Within PBE+D3(BJ), ordered W0.5Mo0.5Se2 [Pmma] is found to have a lattice constant a of 12.76 Å, a lattice constant b of 3.280 Å, a lattice constant c of 5.683 Å, a density of 8.321 g/cm³, a mean distance to the nearest neighbour of 2.531 Å and a shortest distance from W to its first shell of neighbours of 2.530 Å. ordered NiGe0.5Si0.5 [P21/m] was studied in PBEsol, where its lattice constant a equals 5.224 Å, its lattice constant b equals 3.377 Å, its lattice constant c equals 5.659 Å, its density equals 7.254 g/cm³, its mean distance to the nearest neighbour equals 2.292 Å and its β of the conventional cell equals 90.08 °. ordered Hf0.25Zr0.5Ti0.25O2 [P-42m] was studied in PET-OMAD-S (machine-learned potential), where its volume equals 10.7 Å³ per atom. Within r2SCAN, O5SbTa [P2/m] (+2.4% biaxial strain in the (001) plane) (remark: doubtful: it includes the strain energy of another functional's geometry) is found to have an energy relative to the unstrained cell of 32.46 meV/atom. FeNi2 [I4/mmm] (+1.6% biaxial strain in the (001) plane) was studied in PBEsol, where its magnetic moment equals 1.26 μB per atom. When unstrained FeNi2 (alloy, Fm-3m) is measured, the saturation moment per atom is 1.444 μB (2 K, SQUID). Cs2Fe3TiF12 [C2/m] was studied in PBE+U, where its largest spin moment on one atom equals 3.780 μB. Within PBE, CSi [P-6m2] is found to have a static dielectric constant of 10.6. As measured, CSi (6H, P63mc) has a static permittivity of 9.66 (300 K). AgInLa2Sb4 [P-4m2] was studied in LDA, where its volume equals 26.3 Å³ per atom. Within PET-OMat-S+D3(BJ) (machine-learned potential), ordered WS1.5Te0.5 [Imm2] (remark: without LO-TO splitting) is found to have a highest zone-center phonon of 419 cm⁻¹. Within rigid-ion Morse (force field), Sn2SiGeO8 [Pmmm] (+0.5% biaxial strain in the (001) plane) is found to have an energy relative to the unstrained cell of 0.926 meV/atom and a mean in-plane stress, positive in tension of 2.823 GPa. Within PW91+U, FHLa [F-43m] (at 12 GPa) is found to have a calculated band gap of 0.00 eV. Al2LaO12Y5 [Cm] was studied in mBJ (remark: doubtful), where its hole mass (harmonic mean over directions) equals 2.286 m_e. Within PBEsol, Cu4Li3NbO8 [C2/m] (+1.2% uniaxial strain along [001]) is found to have a longest distance from O to its first shell of neighbours of 2.205 Å and a mean transverse strain of -0.356 %. ZrRu3C [Pm-3m] was studied in SCAN, where its density of states within about 0.2 eV of the Fermi level equals 0.269 states/eV per atom. Within HSE06@PBE, C5HfSi4 [P3m1] is found to have a calculated smallest direct gap of 1.866 eV. Within PET-OMAD-S (machine-learned potential), ordered Y3Al0.5Ga0.5N4 [C2/m] is found to have a volume of 12.9 Å³ per atom.